Calculated properties

According to HSEsol, Zr2Ru3NiSi2Ge (space group Amm2, #38) has a calculated band gap Eg of 0.00 eV. According to DFT-HSE06, Cu2ZnSnS4 (space group Pmn21) (+1.2% biaxial strain in the (010) plane) has a calculated band gap Eg of 1.36 eV. According to HISS, SbCl5 (space group P21/c) (at 3 GPa) has a calculated band gap Eg of 3.53 eV. According to HSE06+D3, C14H8N2Se3 (space group Pca2_1, #29) (4 GPa) has a calculated band gap Eg of 1.86 eV. According to r2SCAN+rVV10, CoTi2Te4 (space group C2/m) has a calculated band gap Eg of 0.00 eV. At the DFT-PBEsol level, Ta2CoIrGe2 (space group Pmc2_1, #26) (+2.4% isotropic strain within the (100) plane) shows a calculated band gap Eg of 0.00 eV. According to HSE06+D3(BJ), In4SeS3 (space group Cm, #8) has a calculated band gap Eg of 1.41 eV. According to vdW-DF-cx, La3Fe2Ge2 (space group Immm) has a calculated band gap Eg of 0.00 eV. According to PBEsol+DMFT, CrBiO3 (space group Pm-3m, #221) has a calculated band gap Eg of 0.88 eV. When CrBiO3 (monoclinic distorted perovskite, C2/c) is measured, the band gap is 1.4 eV (powder, soft X-ray emission and absorption). According to DFT-HSE06, CdHgZnSe3 (space group P3m1, #156) (in the CdHgZnS3 lattice) has a calculated band gap Eg of 1.00 eV. At the DFT-HSE06 level, In5Br4I (space group C2/m, #12) ([001]–[010] shear strain: +1.2%) shows a calculated band gap Eg of 1.77 eV. At the DFT-HSE06 level, stannite Cu2ZnGeSe4 (space group I-42m) (+2.25% biaxial strain in the (110) plane) shows a calculated band gap Eg of 0.72 eV. When unstrained Cu2ZnGeSe4 (tetragonal) is measured, the band gap is 1.63 eV. At the DFT-r2SCAN level, Nb2CSe2 (space group R-3m) (started as R-3m) shows a calculated band gap Eg of 0.00 eV. At the DFT-HSE06 level, Cd2TeSO8 (space group P-4m2, #115) (0.5 GPa) (remark: doubtful: the cell may not be fully relaxed) shows a calculated band gap Eg of 3.94 eV. At the optPBE-vdW level, Ni5CuSb2 (space group R-3m, #166) (ordered, space group R-3m, 50% unlike pairs) shows a calculated band gap Eg of 0.00 eV. At the DFT (LDA) level, BaAl2Ga2O7 (space group P6_3/m, #176) (1.5 GPa) shows a calculated band gap Eg of 4.03 eV. At the TASK level, CS14 (space group R-3m, #166) (8 GPa) shows a calculated band gap Eg of 2.68 eV. According to WC, TiPtNi2Si4 (space group Pm) (-3% uniaxial strain along [001], other dimensions held) has a calculated band gap Eg of 0.00 eV. According to HISS, C16H4Cl4As4 (space group P-1, #2) (1.5 GPa) has a calculated band gap Eg of 0.00 eV. At the DFT-HSE06 level, Y2Sc2InN5 (space group Imm2, #44) shows a calculated band gap Eg of 1.67 eV. According to DFT-HSE06, ScMnAsO (space group P4/nmm, #129) (parallel spins) has a calculated band gap Eg of 0.00 eV. According to mTASK, Cu3IrIn8 (space group Pm-3m) (at 4.5 GPa) has a calculated band gap Eg of 0.00 eV. At the r2SCAN+rVV10 level, C3S8 (space group P-1, #2) (3 GPa) shows a calculated band gap Eg of 1.21 eV. At the TASK level, In3Al5PAs7 (space group R3m, #160) shows a calculated band gap Eg of 1.84 eV.